At the HSE06 level, SrZnSO₅ in C2/c shows an energy of formation of -1.46 eV/atom.
According to SevenNet-0 (machine-learned potential), AgNaSn2Br6 in R3 has a shear modulus (Hill average) of 2.35 GPa, a Young's modulus (Hill average) of 6.27 GPa, an elastic constant C11 of 9.58 GPa, an elastic constant C12 of 5.22 GPa, an elastic constant C13 of 3.77 GPa and an elastic constant C33 of 11.23 GPa.
At the AM05 level, HfNiTi₂Si₄ in Pm (remark: doubtful: it relaxed to a cell whose proportions differ from the given one's by over 8%) shows a volume of 14.6 Å³/atom.
According to HSE06, Ni₂PdZn₃ in P4/mmm has a density of states within about 0.2 eV of the Fermi level of 0.273 states/eV per atom.
According to HSE06, chalcopyrite AgInS₂ has a volume of 24.8 Å³/atom. In the lab, it shows a volume of 24.16 Å³/atom (diffraction).
According to r²SCAN+rVV10, HfPd in P4/nmm has an energy of formation of -0.64 eV/atom. When HfPd (Cmcm) is measured, the formation enthalpy is -134.8 kJ/mol (high-temperature mixing calorimetry at 1400 K).
According to HSE06, RuAu₃ in Pm3̄m has a mean Fermi velocity of 3.639 10⁵ m/s.
At the LDA level, perovskite KTaO₃ (started as P4mm) shows a calculated band gap of 2.00 eV. Experiment gives it a band gap of 3.65 eV (perovskite, cubic, 77 K, second of two analyses, Faraday effect).
At the LDA level, BeZn3SeTe3 in Cm shows a calculated smallest direct gap of 0.903 eV.
At the HSE06 level, KIF₂ in P6₃/mmc (-3% biaxial strain in the (10-10) plane) shows a lowest optical phonon at the zone centre (negative if imaginary) of -30.71 cm⁻¹.
According to HSE06, Mg5SSeTe3 in R3m (+1.6% uniaxial strain along [0001], other dimensions held) has a calculated band gap of 2.42 eV.
At the HSE06 level, Cd₅STe₄ in R3m (-0.8% uniaxial strain along [1-100]) shows a lowest optical phonon at the zone centre (negative if imaginary) of 22.32 cm⁻¹.
According to MACE-MPA-0 (machine-learned potential), tetragonal YNbO₄ (+0.75% uniaxial strain along [001]) has a volume of 13.0 Å³/atom. As measured, unstrained YNbO4 (C2/c) has a volume of 12.36 Å³/atom (diffraction).
According to rMS-RPBEl, MgAg2SnSe4 in I-42m (-0.5% biaxial strain in the (100) plane) has an energy relative to the unstrained cell of 0.195 meV/atom and a mean in-plane stress, positive in tension of -0.210 GPa.
At the PBEsol level, Ge₂C₃ in Imma shows a volume of 11.6 Å³/atom.
At the r²SCAN+SOC level, Hf₂S in P6₃/mmc shows a density of states within about 0.2 eV of the Fermi level of 0.437 states/eV per atom.
According to HSE06, MgIrZn in Amm2 (remark: doubtful: it includes the strain energy of another functional's geometry) has an energy of formation of -0.38 eV/atom.
According to HSE06, Be2ZnHgSe4 in I-4 has a calculated band gap of 2.57 eV.
According to PBEsol+DMFT, TaCo₂B₂ in I4/mmm (-2.25% biaxial strain in the (110) plane) has a largest lasting moment of a d shell in the paramagnet of 0.103 μB, a largest instantaneous moment of a d shell of 1.409 μB and a mass enhancement of the quasiparticles of 1.189.
At the PBEsol level, BaCaW2S8 in I-4 shows an energy of formation of -0.95 eV/atom.
According to WC, PrSF in P4/nmm has a net moment of 0.67 μB/atom.
According to HSE06, Mg₂Y₃Sn in P3̄m1 (remark: without LO-TO splitting) has a top optical phonon of 246 cm-1.
According to PBEsol, AlBAsSb in Pmm2 has a transverse speed of sound in a polycrystal of 3.178 km/s and an elastic Debye temperature of 383.8 K.
At the PBEsol level, CsScSeTe in R3m shows a bulk modulus of 37 GPa.
According to PBEsol, Zr₂TiVN₄ in I4/mmm (remark: not the ground state) has a bulk modulus of 260 GPa.
At the r2SCAN level, Ga₅Al₂P₃Sb₄ in R3m (+3% biaxial strain in the (0001) plane) shows a lowest optical phonon at the zone centre (negative if imaginary) of 31.71 cm⁻¹.
At the r2SCAN level, B7N5P2 in I-4m2 (at 20 GPa) shows a volume of 6.9 Å³/atom.
According to HSE06, Si₂Al in P4/mmm (on the lattice of Ga2Al) has a density of states within about 0.2 eV of the Fermi level of 0.425 states/eV per atom.
At the PBEsol level, Ga₂AlPSb₂ in P3m1 (+2% biaxial strain in the (10-10) plane) (remark: without LO-TO splitting) shows a top optical phonon of 329 cm-1.
According to PBEsol, ScNi2Al in P4/mmm has a density of states within about 0.2 eV of the Fermi level of 0.628 states/eV per atom, a mean Fermi velocity of 4.519 10⁵ m/s, a shear modulus (Hill average) of 46.62 GPa, a Young's modulus (Hill average) of 125.8 GPa, an elastic constant C11 of 161.4 GPa and an elastic constant C12 of 119.6 GPa.
At the LDA level, Zr₃AuAl₃Si₂ in P6̄2m shows a density of states within about 0.2 eV of the Fermi level of 0.619 states/eV per atom.
According to PBEsol, Sc₅InN₆ in P2/m has a mean electron mass of 0.25 m_e.